First-principles data

When orthorhombic perovskite NaZnF3 (+3% biaxial strain in the (001) plane) is calculated with CHGNet 0.3.0 (machine-learned potential), the volume is 12.6 Å³/atom. In the lab, unstrained NaZnF3 (Pnma) shows a volume of 11.72 Å³/atom (293 K, diffraction). We ran PBE+D3 on zinc-blende InP and found that its volume is 26.4 Å³/atom. As measured, it has a volume of 25.27 Å³/atom (diffraction). We ran SevenNet-0 (machine-learned potential) on HfWN2 (space group P-6m2) and found that its volume is 10.6 Å³/atom. When ZrTi6N7 (space group #12) (+1.6% biaxial strain in the (001) plane) is calculated with PET-OMAD-S (machine-learned potential), the volume is 9.9 Å³/atom. When MnS2 (space group #227) (-0.75% uniaxial strain along [111]) is calculated with MACE-MPA-0 (machine-learned potential), the volume is 18.7 Å³/atom. In the lab, unstrained MnS2 (Pa-3) shows a volume of 18.76 Å³/atom (diffraction). When BaLaGaO4 (space group #107) (-3% uniaxial strain along [001]) is calculated with MACE-MPA-0+D3(BJ) (machine-learned potential), the volume is 14.1 Å³/atom. When unstrained BaLaGaO4 (P212121) is measured, the volume is 15.42 Å³/atom (diffraction). We ran PET-OMat-S (machine-learned potential) on CrCuInAl (space group #99) (remark: not the ground state) and found that its volume is 15.4 Å³/atom. When ordered Ge2AsBr0.5I0.5 (space group #8) is calculated with GGA-PBEsol, the volume is 23.8 Å³/atom. We ran PET-OMat-S+D3(BJ) (machine-learned potential) on CaMg2PBi (space group #156) and found that its volume is 24.8 Å³/atom. When pyrite-type MgTe2 (-0.75% biaxial strain in the (111) plane) is calculated with PET-OMat-S+D3(BJ) (machine-learned potential), the volume is 28.1 Å³/atom. Experimentally, unstrained MgTe2 (Pa-3) has a volume of 28.89 Å³/atom (diffraction). We ran GGA-PBE on MgLa2TiO6 (space group #148) and found that its volume is 12.4 Å³/atom. When MgLa2TiO6 (P21/c) is measured, the volume is 12.10 Å³/atom (diffraction). When ordered Hg0.4Zn0.6S0.8Se0.2 (space group #160) is calculated with PET-OMAD-S (machine-learned potential), the volume is 22.2 Å³/atom.